Calculated properties

DFT-PBEsol predicts that TaNbWAg3 in Pm, #6 (remark: without LO-TO splitting) has a highest phonon wavenumber at q = 0 (without LO–TO splitting) of 206 cm⁻¹.
DFT-r2SCAN gives Co2RhNi3Mg6 in Immm an a-axis lattice constant of 4.265 Å, a b of 6.033 Å, a lattice parameter c of 12.80 Å, a mass density of 5.473 g/cc, a mean NN distance of 2.596 Å and a minimum first-shell coordination distance d_min of Mg of 2.588 Å.
DFT-PBEsol gives ordered Mg0.5Cd0.5Te0.25S0.75 in Cm, #8 a volume of 25.8 Å3/atom.
PET-OMat-S (machine-learned potential) predicts that ordered In0.5Ga0.5S in Pmn21, #31 (-0.8% uniaxial strain parallel to [010]) (remark: doubtful: it relaxed to a cell whose proportions differ from the given one's by over 8%) has a strain energy per atom of 0.232 meV/atom and a longitudinal stress in uniaxial tension (+) or compression (−) of -0.324 GPa.
RPA@r²SCAN gives SnPtGe in F-43m, #216 an E_f of -0.31 eV per atom.
DFT-r2SCAN gives SrNbNO2 in I4cm, #108 (-0.5% uniaxial strain parallel to [110]) a strain energy per atom of 0.253 meV/atom and a longitudinal stress in uniaxial tension (+) or compression (−) of -1.225 GPa.
As measured, MgS (Fm-3m) has a bulk modulus of 78.9 GPa (powder, high-pressure equation of state). DFT-r2SCAN gives MgS in Pmmn a bulk modulus B of 43 GPa.
Measurements on Co2MnGa (Fm-3m) find a saturation moment per atom of 1.012 μB (L21 full Heusler (Cu2MnAl type), magnetometry). r²SCAN+SOC predicts that Heusler Co2MnGa in Fm-3m has a net magnetic moment μ of 1.11 μB per atom.